HSE06+D3(BJ) predicts that Cu2 O6 Si1 Sn1 [#25] (fixed Cu2SnGeO6 cell) (remark: without LO-TO splitting) has a top zone-centre optical mode of 983 cm⁻¹. DFT-PBEsol gives Ag2 K1 Mg2 Rb1 Te4 [#21] a CBM effective mass of 0.16 m_e. BEEF-vdW predicts that Bi4Se2S [R-3m] (at 3 GPa) has a V/N of 29.5 Å³ per atom. DFT (r2SCAN) gives Ga2 In1 P2 Sb1 [#44] (remark: doubtful) a hole effective mass mh* harmonically averaged over directions of 0.129 m_e. DFT-PBEsol predicts that F6 Ge1 Li1 Rb1 [#149] has an E_form of -2.77 eV/atom. DFT (r2SCAN) gives D022 NbPd3 [#139] ((110) biaxial strain, ε = -0.5%) (remark: without LO-TO splitting) a top zone-centre optical mode of 214 cm⁻¹. DFT-PBEsol predicts that K2 O6 Os1 Sr1 [#225] has a bulk modulus B0 of 81 GPa. PET-OMAD-S+D3(BJ) (machine-learned potential) predicts that Br1 Cl2 Nb1 O1 [#12] (remark: without LO-TO splitting) has a top zone-centre optical mode of 406 cm⁻¹. PET-OMat-S+D3(BJ) (machine-learned potential) predicts that P2 Pb1 Zn1 [#122] ((001) biaxial strain, ε = +1%) has a V/N of 23.8 Å³ per atom. TM gives In3 Sc2 Sr1 [#123] (remark: doubtful: it includes the strain energy of another functional's geometry) an E_form of -0.45 eV/atom. DFT (r2SCAN) gives Mg2PbSnTe4 [P2/m] a V/N of 30.1 Å³ per atom. hybrid DFT (HSE06) gives Ba2 H1 N1 [#164] (remark: without LO-TO splitting) a top zone-centre optical mode of 685 cm⁻¹. DFT-PBEsol gives Al3 Ga2 Ta1 [#115] a bulk modulus B0 of 103 GPa. BEEF-vdW predicts that Cu1 La1 S2 [#156] ([0001], [1-100] shear strain component = +2.25%) has a strain-induced change in total energy of 0.563 meV/atom and a stress in shear of 0.390 GPa. r2SCAN-L gives C1 Cd1 Y3 [#221] an E_form of -0.42 eV/atom. EV93 predicts that Au2CdGeSe2Te2 [Fmm2] (on the lattice of Ag2CdGeSe2Te2) has an electronic DOS in a window of about ±0.2 eV centered on the Fermi energy of 0.067 states/eV per atom. DFT (r2SCAN) gives Ca3 S1 Sr1 Te3 [#38] a static dielectric constant ε0 of 13.2. DFT (r2SCAN) gives PbCd3Se4 [Cm] a V/N of 29.4 Å³ per atom. hybrid DFT (HSE06) predicts that Ag1 Hf1 Zr1 [#129] has a softest optical mode frequency at q = 0 (negative if unstable) of 66.56 cm⁻¹. DFT-PBEsol predicts that B2 Mn1 Ti2 [#65] has a softest optical mode frequency at q = 0 (negative if unstable) of 229.9 cm⁻¹. PET-MAD-S 1.6 (machine-learned potential) predicts that Ge1 Na2 Pb1 Te4 [#121] has a V/N of 31.2 Å³ per atom. DFT-PBEsol predicts that Mg1 Ni1 Y2 [#123] (fixed Y2NiZn cell) has an out-of-plane (c-axis) ρλ product of 17.93 10⁻¹⁶ Ω m². DD-r2SCANH gives defect chalcopyrite CdAl2S4 [I-4] a calculated energy gap of 4.74 eV. Experiment gives CdAl2S4 (I-4) a band gap of 4.2 eV (tetragonal, approximate). PET-OMAD-S (machine-learned potential) gives zircon-type LuAsO4 a V/N of 13.1 Å³ per atom. When LuAsO4 (I41/amd) is measured, the volume is 12.53 Å³/atom (diffraction). DFT-PBEsol predicts that Ca1 Pt3 Zr2 [#123] has a bulk modulus B0 of 107 GPa. rSCAN predicts that L12 Pt3Cu [Pm-3m] has an electronic DOS in a window of about ±0.2 eV centered on the Fermi energy of 0.848 states/eV per atom and a relative energy E_rel (reference: Cmmm structure) of 6.19 meV/atom. MACE-MPA-0 (machine-learned potential) predicts that Ga1 O1 Ti2 [#160] has a V/N of 12.8 Å³ per atom. optB86b-vdW gives In1 Lu1 O8 V2 [#82] an E_form of -2.69 eV/atom. DFT-PBEsol gives Au1 B1 [#139] a softest optical mode frequency at q = 0 (negative if unstable) of 76.93 cm⁻¹, a ρph(300 K) in the ab plane of 12.92 μΩ·cm, a c-axis electron-phonon resistivity at 300 K of 26.67 μΩ·cm, an electron-phonon coupling constant λ of 0.622 and a mean free path le of conduction electrons at 300 K of 7.100 nm. hybrid DFT (HSE06) predicts that Cd2 Mg1 O3 [#164] ((0001) biaxial strain, ε = -0.75%) has a calculated Eg^dir of 2.081 eV. sX-LDA predicts that Xe [P63/mmc] (at 4.5 GPa) (remark: without LO-TO splitting) has a top zone-centre optical mode of 105 cm⁻¹. DFT-PBEsol predicts that Fe1 Ru3 Si4 [#229] has an E_form of -0.65 eV/atom.